Simulation summary

In the lab, unstrained VSi2 (P6222) shows a bulk modulus of 167.2 GPa (single crystal, Hill average of measured single-crystal elastic constants). Within PBEsol, vanadium disilicide (space group I4/mmm, #139) (lattice fixed to that of VGe2) is found to have a bulk elastic modulus of 96 GPa.
Within WC, TaW2C2 (space group R-3m, #166) is found to have a density of states within about 0.2 eV of the Fermi energy of 0.379 states/eV per atom.
Experiment gives CdTe (sphalerite, F-43m) a band gap of 1.5 eV (at Γ). Within PBEsol, cadmium(II) telluride (space group R3m, #160) is found to have a computed minimum direct energy gap of 0.674 eV.
Fe5Co6Ga (space group Cmmm, #65) (under +1.5% shear between [001] and [010]) was studied in HSEsol, where its density of states within about 0.4 eV of the Fermi energy equals 0.134 states/eV per atom, its spin polarization near the Fermi level equals 80.49 % and its maximum site-projected spin moment equals 3.237 μ_B.
Within HSE06, ZnAc2O4 (space group I4/mmm) (+1% biaxial strain in the (001) plane, other dimensions held) is found to have a computed bandgap energy of 2.57 eV.
Hf4Fe3Pt (space group Pmmm, #47) was studied in LDA, where its net spin moment equals 0.20 μB per atom.
Within r²SCAN+D3(BJ), InGaF6 (space group R-3, #148) is found to have an average volume per atom of 12.5 Å³/atom.
MgY2Se4 (space group I-4) was studied in PBEsol, where its formation enthalpy equals -1.40 eV per atom.
Nb2RuIrO8 (space group Imm2, #44) was studied in MACE-MPA-0 (machine-learned potential), where its average volume per atom equals 11.6 Å³/atom.
Within PBE0, iron(II) diphosphate (space group C2/m, #12) (uniaxial strain ∥ [010]: +1%) (remark: doubtful: this method may have relaxed the cell to another structure than the given one) is found to have a computed bandgap energy of 1.98 eV.
Within BLYP, NbAg2 (space group P6/mmm) (on the lattice of NbCu2) is found to have a density of states within about 0.2 eV of the Fermi energy of 0.266 states/eV per atom and a ⟨vF⟩ of 6.731 10⁵ m/s.
Ti5Ge3O (space group P63/mcm, #193) was studied in r²SCAN, where its average volume per atom equals 14.1 Å³/atom.